First-principles data

crystal, symmetry, case, method, result, observed
Al2 Ga2 P1 Sb3, "Amm2, no. 38", -, PET-OMat-S (machine-learned potential), cell volume per atom 27.7 Å3/atom, -
Ba1 Mn2 O8 Sr2, "R3m, no. 160", -, r²SCAN, theoretical VBM–CBM gap 1.69 eV, -
Ge3 Ni2 Pt1, "P4/mmm, no. 123", -, r²SCAN, density ρ 10.71 g/cm³; avg. NN distance r_NN 2.582 angstrom; a 2.990 angstrom; cell length c 9.199 angstrom; mean first-shell distance at the Ge site 2.755 angstrom, -
HgGa4P4S, R3m, -, GAM, ΔH_f -0.28 eV atom⁻¹, -
Cu1 Ga1 La1 Ni1, "R3m, no. 160", -, r²SCAN, electron-phonon resistivity at 300 K 32.1 uOhm cm, -
ilmenite-type MnNiO3, "R-3, no. 148", -, GGA-PBEsol, largest atomic spin magnetic moment 2.265 μ_B, "ordered moment 2.2 μB (for Mn, neutron diffraction)"
Al1 Pt1 Sn1, "F-43m, no. 216", -, PBEsol+SOC, ΔH_f -0.65 eV atom⁻¹, -
Cd1 Te1, -, +3% uniaxial strain along [110], GGA-PBEsol, cell volume per atom 34.5 Å3/atom, unstrained Cd1 Te1 (F-43m): volume 34.01 Å³/atom (diffraction)
ordered Si0.5Ge0.5, "Pmma, no. 51", -, GLLB-SC, theoretical VBM–CBM gap 0.65 eV, "Si0.5Ge0.5 (alloy, amorphous): optical gap 1.43 eV (film, hydrogenated a-Si,Ge:H, about 50 at.% Ge, magnetron sputtered, Tauc plot)"
Mo1 Pb1 Se4, "I4_1/a, no. 88", -, GGA-PBEsol, elastic constant C44 5.74 GPa; VRH Poisson's ratio 0.398; v_L (polycrystal) 2.791 km/s; aggregate shear-wave velocity V_S 1.151 km/s; Debye characteristic temperature from elastic data 128.4 K, -
Mo4 W5, "I4/mmm, no. 139", -, EAM (force field), cell volume per atom 15.8 Å3/atom, -
Rh1 Ti3 Zn2, "P4mm, no. 99", -, PET-OMat-S (machine-learned potential), cell volume per atom 15.6 Å3/atom, -